Compound & Space group & System & experiment & Theory & Remark & Result \\
\hline
In3GaSe4 & I-42m & - & - & PBEsol & - & volume 25.5 Å³ per atom \\
MgZnGe2O6 & R3 & - & - & PBEsol & - & formation energy -1.98 eV per atom \\
ZnMgGeO4 & Imma & - & - & HSE06@PBE & - & calculated band gap 3.70 eV \\
orthorhombic tridymite (SiO2) & C2221 & - & volume = 15.08 Å³/atom (diffraction) & SevenNet-0+D3(BJ) (machine-learned potential) & - & volume 14.6 Å³ per atom \\
ordered Sn0.5Ge0.5Se & Pmc21 & nanosheet, 2-layer stack & - & rev-vdW-DF2 & doubtful & electron affinity 4.16 eV \\
ordered Al0.75Ga0.25N & Cm & - & - & r²SCAN & - & volume 10.6 Å³ per atom \\
WTa3C4 & Pm-3m & - & - & PBEsol & - & density 14.95 g/cm³; mean distance to the nearest neighbour 2.208 Å; lattice constant a 4.415 Å; mean distance from Ta to its 6 nearest neighbours 2.208 Å; mean distance from W to its 6 nearest neighbours 2.208 Å \\
β-silver telluride(010) surface & - & 8.8 Å thick & - & PBEsol & - & mean distance to the nearest neighbour 2.724 Å; distance between the film's outermost nuclei 7.927 Å; shortest distance between two atoms 2.693 Å \\
NiAs-type platinum monobismuthide & - & - & - & SevenNet-0 (machine-learned potential) & - & formation energy -0.28 eV per atom \\
Ta6C2N & P312 & - & - & r²SCAN & - & density of states within about 0.4 eV of the Fermi level 0.311 states/eV per atom \\
ordered In0.8Ga0.2Sb(11-20) surface & R3m & 9.3 Å thick & - & PBE+D3(BJ) & - & ionization potential 4.57 eV \\
face-centered cubic thorium & - & - & - & PBEsol & - & density of states within about 0.4 eV of the Fermi level 1.321 states/eV per atom \\